Calculated properties

r2SCAN+SOC gives Heusler YPd2Sn a mean density of states in a window of roughly ±0.2 eV centred on EF of 0.473 states/eV per atom and an avg. Fermi velocity vF of 5.316 10⁵ m/s.
rVV10 predicts that substitutional zirconium on the hafnium site (ZrHf) in tetragonal HfRhNiZn [I-4m2] (1 out of 8) has a mean density of states in a window of roughly ±0.4 eV centred on EF of 0.407 states/eV per atom.
HSE06 predicts that the (11-20) surface of HfZrB4 [P6/mmm] (4.7 Å film) has an E_vac − EF of 4.06 eV.
HSE06 gives Mo substituting for V in A15 V3Ge [Pm-3n] (4.17% Mo) a mean density of states in a window of roughly ±0.4 eV centred on EF of 0.839 states/eV per atom.
HSE06 gives tetragonal SrMg2Y (110) [P4/mmm] (film thickness 5.6 Å) a mean density of states in a window of roughly ±0.2 eV centred on EF of 0.686 states/eV per atom.
r2SCAN predicts that a neutral scandium antisite on the yttrium site (ScY) in monoclinic YScIn2N4 [P21/m] (32-atom simulation cell) has an average outward displacement of the defect's nearest neighbors of -0.070 Å and a maximum atomic displacement in the host lattice of 0.080 Å.
r2SCAN predicts that substitutional gallium on the aluminum site (GaAl) in tetragonal MnAlSi [P4/nmm] (1 out of 8) has a lattice constant a of 3.787 Å, a unit-cell parameter c of 5.834 Å, a ⟨d⟩ from the doped site to its 9 NNs of 2.643 Å and a volume change per atom of 0.096 %.
r2SCAN gives NiSnSb2 [P3m1] a mean density of states in a window of roughly ±0.2 eV centred on EF of 0.505 states/eV per atom and an avg. Fermi velocity vF of 6.101 10⁵ m/s.
When La2NiO4 (Cmce) is measured, the optical gap is 4.0 eV (for charge-transfer excitations, at an unstated temperature). r2SCAN+rVV10 predicts that La2NiO4 [Cmce] has a computed largest energy gap near the Fermi level of 0.551 eV and a computed occupied-unoccupied gap of 0.551 eV.
r2SCAN predicts that substitutional arsenic on the germanium site (AsGe) in trigonal Ca3PdIn3Ge2 [P31m] (1 out of 6) (remark: doubtful: the k-mesh, or the interpolation on it, may be too coarse) has a mean density of states in a window of roughly ±0.4 eV centred on EF of 0.254 states/eV per atom.
PET-OMat-S (machine-learned potential) gives monoclinic Zn4SeS3 [Cm] a formation energy of -0.78 eV/atom.
Measurements on Ni2GeO4 (Fd-3m) find an ordered moment of 2.2 μB (cubic, for Ni, 4.2 K). PBEsol+U predicts that cubic nickel orthogermanate [Fd-3m] has a maximum local spin moment of 1.712 Bohr magnetons.
HSE06 predicts that ZrCoZnIn [F-43m] has a mean density of states in a window of roughly ±0.4 eV centred on EF of 0.262 states/eV per atom.
r2SCAN+D4 gives trigonal Cs2ThI6 (0001) [P-3m1] (film thickness 13.7 Å) an ionization potential (IP) of 6.13 eV.
r2SCAN gives the (110) surface of NaBa2O6I [Fm-3m] (8.8 Å film) an ionization potential (IP) of 5.88 eV.
As measured, undoped AgAlSe2 (I-42d) has a band gap of 2.55 eV. HSE06 gives substitutional beryllium on the aluminum site (BeAl) in chalcopyrite silver aluminium diselenide (1 out of 8) a computed largest energy gap near the Fermi level of 2.318 eV and a computed occupied-unoccupied gap of 0.000 eV.
HSE06 predicts that monoclinic Ti11Sb5 [C2] has a mean density of states in a window of roughly ±0.4 eV centred on EF of 0.642 states/eV per atom.
HSE06 gives a neutral sulfur vacancy defect (VS) in monoclinic Rb2Zn2OS2 [C2/m] (28-site supercell, all Δμ = 0 relative to the elemental phases) (remark: doubtful: it includes the strain energy of another functional's geometry) an E_f of 3.66 eV.
HSEsol gives tetragonal Cs2NiH4 (100) [I4/mmm] (film thickness 15.2 Å) an ionization potential (IP) of 4.15 eV.
r2SCAN gives a neutral thallium antisite on the tantalum site (TlTa) in orthorhombic Fr2TlTaO4 [Imm2] (32-site supercell, all Δμ = 0 relative to the elemental phases) an E_f of 11.98 eV.
HSE06 predicts that CrB-type manganese monoboride (001) (film thickness 4.4 Å) has an E_vac − EF of 4.62 eV.
HSE06 predicts that Ge substituting for Te in ZnTe [F-43m] (1 in 16) (remark: doubtful) has a total spin magnetic moment of the cell of 0.250 Bohr magnetons and a maximum local spin moment of 0.052 Bohr magnetons.
r2SCAN gives trigonal Fe9AlGa2 [P-3m1] a ρ of 7.665 g/cm³, an average nearest-neighbor distance of 2.573 Å, a lattice constant a of 5.151 Å, a unit-cell parameter c of 6.308 Å, an average distance between Ga and its 12 nearest neighbours of 2.576 Å and an average distance between Al and its 12 nearest neighbours of 2.575 Å.
PBEsol gives substitutional silicon on the carbon site (SiC) (next to 4 Ta and 2 W) in tetragonal Ta2W3TiC6 [P4mm] (1 out of 24) a substitution energy of 3.82 eV.